Simulation summary

compound; space group; case; method; remark; result; observed
ordered Hf0.5Zr0.5O2; P-4m2; neutral Vac(Zr) center, 24-atom cell; PBEsol; -; total magnetic moment per cell 4 μ_B; -
In6P3SbAs2(10-10) surface; P31m; 19.2 Å film; PBE+D3(BJ); doubtful: it includes the strain energy of another functional's geometry; surface energy 0.66 J/m2; -
CeTe3; Cmcm; atomically thin sheet, 1 layer; PBE+D3(BJ); -; E_vac − E_F 4.58 eV; -
NbSeTe; P-3m1; sheet, 2 layers; PBE+D3(BJ); -; E_vac − E_F 4.98 eV; -
Zr2Fe(101) surface; I4/mcm; 10.4 Å film; LDA; -; calculated energy band gap 0.00 eV; bulk Zr2Fe (C16, I4/mcm): band gap 0 eV (a metal, no gap)
Si5C3Sn2; Imm2; -; PBE; doubtful: it includes the strain energy of another functional's geometry; heat of formation 0.75 eV per atom; -
Zn2SSe; Cm; (010) surface, 9.7 Å film; LDA; -; VBM depth below vacuum 6.01 eV; -
Cs2Pb2Cl3I3; Pmmm; -; LDA; -; direction-averaged hole mass m_h (harmonic mean) 0.141 m_0; -
ordered In0.8Al0.2As(010) surface; Cm; 8.6 Å film; PBEsol; -; conduction band minimum below the vacuum level 4.11 eV; -
GaAlP2; P3m1; Hg substituting for Al (site 2 of 3), 1 in 9; PBEsol; doubtful; substitution energy 2.22 eV; -
Janus SnSSe; P3m1; sheet, 3 layers; HSE06@PBE; -; calculated energy band gap 1.26 eV; SnSSe (alloy, P-3m1): band gap 1.59 eV (nanostructure, diffuse reflectance)
ordered CdS0.5Se0.5(110) surface; P4/mmm; 5.5 Å film; WC; -; calculated minimum direct band gap 1.557 eV; -
FeB-type HfSi(001) surface; -; 5.2 Å film; PBE+SOC; -; near-Fermi-level density of states (DOS, window half-width ≈ 0.2 eV) 0.904 states/eV per atom; -
InGa2As2Sb; P3m1; neutral Sb(In) center, 24-atom cell; PBEsol; -; near-Fermi-level density of states (DOS, window half-width ≈ 0.4 eV) 0.173 states/eV per atom; -
BN; P-6m2; atomically thin sheet, 1 layer; r²SCAN; doubtful: it includes the strain energy of another functional's geometry; cleavage energy 0.10 J/m2; -
ordered Mg0.5Zn0.5O; P4/mmm; -; r²SCAN; -; "maximum zone-centre vibrational frequency of the computational cell 514.4 cm⁻¹; ΔE_mix vs. Fm-3m MgO and Fm-3m ZnO -4.591 meV atom⁻¹"; -